GGA-PBE run on orthorhombic Ge2N2O (Cmc2_1), -3% isotropic strain within the (010) plane finished: cell length a = 9.176 Å, unit-cell edge length b = 5.921 Å, lattice parameter c = 5.037 Å, density ρ = 4.594 g cm⁻³, mean nearest-neighbour distance = 1.805 Å, minimum distance from O to its nearest neighbors = 1.785 Å [observed: Ge2N2O (Cmc21): a = 9.312, b = 5.755, c = 5.105 Å (diffraction, on the paper's own axes)]
GFN1-xTB (tight binding) run on trigonal ordered GaP0.5As0.5 (P3m1), at 4.5 gigapascals finished: atomic volume = 21.8 A^3/atom
rev-vdW-DF2 run on TaWTe4 (P-6m2), +1.5% shear strain between [1-100] and [0001] finished: electronic density of states near the Fermi level (within about 0.2 eV) = 0.545 states/eV per atom, strain energy E_s = 0.342 meV/atom, τ = 0.275 GPa
PBEsol+U run on trigonal CdZn5S6 (P3m1), at 1 gigapascals finished: reciprocal of the direction-averaged inverse hole effective mass = 0.596 m_e